Simulation summary

Calculations on K3AsO3S (R3c, rhombohedral) with r²SCAN yield a volume of 21 Å3/atom. Calculations on Fe4YGe2 (P42/mnm, tetragonal) with r²SCAN yield a spin polarisation of the current along its most favourable direction of 0.0 %, a maximal altermagnetic spin-splitting energy of 0.00 eV, an average altermagnetic (AM) splitting of opposite-spin bands of 0.000 eV and an energy gain of the most stable altermagnetic configuration over the lowest non-altermagnetic one of -52.8 meV per magnetic atom. Calculations on InCe3 (Pm-3m, cubic) with GGA-PBE yield a density of 7.84 g/cm³, a formation energy with respect to competing phases of -31 meV per atom, a cohesive energy Ec of 4.06 eV atom⁻¹ and an electronic density of states at the Fermi level N(EF) of 2.93 per eV per atom. Calculations on NbPS (Immm, orthorhombic) with HSE yield a calculated E_gap of 0.0 eV. As measured, it has a band gap of 0 eV (a metal, no gap). Calculations on LiBeP (Pnma) with HSE yield a magnetic moment per atom of 0.0 Bohr magnetons per atom. Calculations on Bi3Ca2SrCs3 (Pmmn, orthorhombic) with HSE yield a calculated E_gap of 1.6 eV. Calculations on Ru3CaGe2 (P6/mmm, hexagonal) (no spin) with r²SCAN yield a formation energy per atom of -0.2 eV atom⁻¹. With r²SCAN, we obtain for KBS2O8 (P1, triclinic) a density of 2.64 g/cm³ and a cohesive energy Ec of 4.69 eV atom⁻¹. Calculations on MoNbTi2 (Fm-3m, cubic) with r²SCAN yield a magnetic moment per atom of 0.0 Bohr magnetons per atom. Calculations on TaInSr2O6 (Fm-3m, cubic) with GGA-PBE yield a calculated E_gap of 4.0 eV. Experimentally, TaInSr2O6 (P21/c) has a band gap of 3.84 eV (powder, diffuse reflectance). Calculations on PaO2H (Fm-3m, cubic) with r²SCAN yield an elastic shear modulus of 69 GPa and a Young's modulus of elasticity of 191 GPa. Calculations on Nb4Na2O11 (P1, triclinic) with r2SCANh yield a formation energy per atom of -2.8 eV atom⁻¹. Calculations on ZnLa2Rb2Te5 (P21/m, monoclinic) with r2SCAN+rVV10 yield a volume of 40 Å3/atom. Calculations on SiNH (P213, cubic) with r²SCAN yield a calculated minimum direct energy gap of 4.61 eV. Calculations on Yb7Na2As6 (R-3, rhombohedral) with GGA-PBE yield a density of 7.21 g/cm³, a formation energy with respect to competing phases of 68 meV per atom, a cohesive energy Ec of 3.15 eV atom⁻¹ and an electronic density of states at the Fermi level N(EF) of 1.98 per eV per atom. With r²SCAN, we obtain for TiNiF6 (R-3, rhombohedral) a calculated E_gap of 2.8 eV. With GGA-PBE, we obtain for Fe2NaRbO4 (P21, monoclinic) a magnetic moment per atom of 0.0 Bohr magnetons per atom. Calculations on cubic SnCs2Br6 with r2SCAN+rVV10 yield a density of 4.58 g/cm³, a formation energy with respect to competing phases of -88 meV per atom and a cohesive energy Ec of 3.01 eV atom⁻¹. With r²SCAN, we obtain for LaCu2Ag3 (P6/mmm) a magnetic moment per atom of 0.0 Bohr magnetons per atom. With r2SCAN+rVV10, we obtain for BiSrO2Br (Cmcm, orthorhombic) a density of 6.56 g/cm³, a formation energy with respect to competing phases of -81 meV per atom and a cohesive energy Ec of 4.52 eV atom⁻¹. With r²SCAN, we obtain for LiCu (P4/nmm) a density of 4.49 g/cm³, a formation energy with respect to competing phases of 24 meV per atom, a cohesive energy Ec of 2.71 eV atom⁻¹ and an electronic density of states at the Fermi level N(EF) of 0.27 per eV per atom. With r²SCAN, we obtain for Ba2Fe2O5 (R-3m) a volume of 16 Å3/atom. Calculations on inverse weberite MnFeF5·2H2O with r2SCAN+U yield a volume of 11 Å3/atom. In the lab, it shows a volume of 10.67 Å³/atom (diffraction). With r²SCAN, we obtain for AgBa2O2Cl (R-3m, rhombohedral) an electronic contribution to the dielectric constant from r2SCAN of 3.53. With GGA-PBE, we obtain for Ga4SrAs4 (P-3m1, trigonal) a formation energy per atom of -0.5 eV atom⁻¹. Calculations on Zr3Ba2O8 (C2/m, monoclinic) with r²SCAN yield a calculated E_gap of 4.4 eV. Calculations on antifluorite Na2O with r²SCAN yield a magnetic moment per atom of 0.0 Bohr magnetons per atom. Calculations on BiBF6 (P4/nmm, tetragonal) with r²SCAN yield a density of 4.65 g/cm³ and a cohesive energy Ec of 4.52 eV atom⁻¹. Calculations on NiSr2H2O2 (I4/mmm, tetragonal) with r²SCAN yield a magnetic moment per atom of 0.0 Bohr magnetons per atom. With PBEsol+DMFT at 600 K with a fixed double counting, paramagnetic, we obtain for NaCo4S4 (I4/m) (double counting: fixed, kelvin: 600) a band gap of the paramagnetic state from DMFT of 0.0 eV, a m*/m_band (DMFT) of 2.2, a DMFT-calculated electronic heat capacity coefficient per f.u. of 60.2 mJ/(mol K²), a largest long-lived local moment along one axis in paramagnetic DMFT of 0.8 μ_B and a maximum instantaneous local moment along a single axis (DMFT) of 1.71 μ_B. Calculations on KTi2F6 (P-1) with r2SCAN+U yield a density of 3.08 g/cm³, a formation energy with respect to competing phases of 42 meV per atom and an electronic density of states at the Fermi level N(EF) of 0.24 per eV per atom. Calculations on ZrOSe (P4/nmm, tetragonal) with r2SCAN+D4 yield a volume of 15 Å3/atom.